NbW<sub>2</sub>CN<sub>2</sub> (No. 156)
functional: r²SCAN+rVV10
density of states within about 0.4 eV of the Fermi level: 0.279 states/eV per atom

ordered Si<sub>0.75</sub>Ge<sub>0.25</sub> (No. 115)
functional: PBEsol
density: 3.156 g/cm³
mean distance to the nearest neighbour: 2.367 Å
mean distance from Si to its 4 nearest neighbours: 2.370 Å
mean distance from Ge to its 4 nearest neighbours: 2.392 Å

ilmenite-type magnesium metastannate (No. 148)
functional: PBE
volume: 11.7 Å³/atom

beta-gallium selenide, sheet, layer count 3
functional: PET-OMAD-S+D3(BJ) (machine-learned potential)
cleavage energy: 0.49 J/m2

PdSeS (No. 14), (001) surface, 8.5 Å thick film
functional: PBEsol
work function: 4.86 eV

Nb2S5 (Pmmn), sheet, 2 layers
functional: r²SCAN+rVV10
electron affinity: 5.88 eV

ZrNbCN (No. 160), neutral missing Nb atom, calculated in a cell of 28 atoms
functional: r2SCAN
mean outward shift of the defect site's first shell of neighbours: 0.098 Å
largest shift of a host atom: 0.138 Å

periclase (magnesium oxide), (001) surface, 8.5 Å thick film
functional: HSE06@PBE
computed band gap: 5.08 eV
observed: bulk MgO (Fm-3m): band gap 7.8 eV (direct)

trigonal Hf2SSeTe2 (P3m1), neutral V_S, 24-atom simulation cell, with respect to the elemental phases
functional: PET-MAD-S 1.6 (machine-learned potential)
remark: doubtful: it includes the strain energy of another functional's geometry
defect formation energy: 4.64 eV

Ru3Ni (Pmmm), (110) surface, 6.5 Å film
functional: PBEsol
work function: 5.16 eV

Co<sub>2</sub>NiSi<sub>6</sub> (No. 164), Al-on-Co substitution, Al doping level: 25%
functional: r2SCAN
density of states within about 0.4 eV of the Fermi level: 0.223 states/eV per atom

In<sub>3</sub>Al<sub>2</sub>AsSb<sub>4</sub> (No. 8)
functional: r²SCAN0
computed widest gap near the Fermi level: 1.770 eV
computed gap between filled and empty levels: 1.770 eV

GeSSe (P3m1), sheet, 2 layers
functional: PBEsol0
remark: doubtful: the step to a band edge, which was taken from another method's bands, may not hold here
computed band gap: 1.13 eV

Si3C2Sn (P3m1)
functional: SevenNet-0 (machine-learned potential)
lowest optical phonon at the zone centre (negative if imaginary): 77.39 cm⁻¹

NbMo2 (P-3m1), neutral Mo-on-Nb antisite, 27-atom cell
functional: r2SCAN
mean outward shift of the defect site's first shell of neighbours: -0.020 Å
largest shift of a host atom: 0.028 Å

beta-tin nitride (No. 176), (0001) surface, 8.7 Å thick film
functional: r2SCAN
electron affinity: 5.73 eV

FeCoB<sub>2</sub> (No. 31)
functional: PBE
density of states within about 0.4 eV of the Fermi level: 0.670 states/eV per atom
spin polarisation near the Fermi level: -50.71 %
largest spin moment on one atom: 1.152 μB

YScInN<sub>3</sub> (No. 44), (010) surface, 4.7 Å thick film
functional: r2SCAN
surface energy: 1.02 J/m2

SnBiSbTe<sub>4</sub> (No. 160)
functional: WC
remark: doubtful: the gap is so narrow that the bands may be inverted
mean electron mass: 0.11 m_e

MoSiAs (No. 129), Ge-on-Si substitution, 1/8 substitution
functional: MS2
remark: doubtful: it includes the strain energy of another functional's geometry
substitution energy: 0.26 eV

GeSi<sub>5</sub> (No. 12)
functional: GFN1-xTB (tight binding)
computed band gap: 0.47 eV

B4 magnesium selenide, (11-20) surface, 8.4 Å thick film
functional: PBEsol
computed smallest direct gap: 2.837 eV
observed: bulk MgSe (zinc blende, F-43m): band gap 4.05 eV (300 K)

BiSbSeTe<sub>2</sub> (No. 160), sheet, layer count 2
functional: PBEsol+D3
remark: doubtful
electron affinity: 4.23 eV

BN (P-6m2), sheet, 4 layers
functional: HSE06@PBE
computed smallest direct gap: 5.840 eV
observed: BN (hexagonal (h-BN), P63/mmc): smallest direct gap 6.4 eV (film, 300 K, photocurrent spectroscopy)